ordered Cd₀.₂₅Hg₀.₂₅Zn₀.₅S in P3m1 was studied in PBEsol, where its mean atomic volume equals 22 Å³ per atom. Tl₂ZnCl₄ (thallium tetrachlorozincate) in P2₁ was studied in PET-OMat-S (machine-learned potential), where its mean atomic volume equals 32 Å³ per atom. Within PBEsol, ordered CoGe₀.₂₅Si₀.₇₅ in R3 ((0001) in-plane biaxial strain of -0.75%) is found to have a mean atomic volume of 11 Å³ per atom. Within PET-OMat-S+D3(BJ) (machine-learned potential), W₂O₃Se₃ in Cmm2 (pressurized to 0.5 GPa) (remark: doubtful: it relaxed to a cell whose proportions differ from the given one's by over 8%) is found to have a mean atomic volume of 26 Å³ per atom. Within rigid-ion Morse (force field), bronze-phase titanium(IV) oxide (remark: doubtful: it relaxed to a cell whose proportions differ from the given one's by over 8%) is found to have a mean atomic volume of 12 Å³ per atom. In the lab, TiO2 (P42/mnm) shows a volume of 10.41 Å³/atom (diffraction). ordered Zr₀.₅Hf₀.₅O₂ in P4̄m2 was studied in PBE, where its mean atomic volume equals 11 Å³ per atom. Within MACE-MPA-0 (machine-learned potential), GaSbSTe₂ in Pm is found to have a mean atomic volume of 31 Å³ per atom. PbGeS₃ in Cm was studied in LDA, where its mean atomic volume equals 24 Å³ per atom.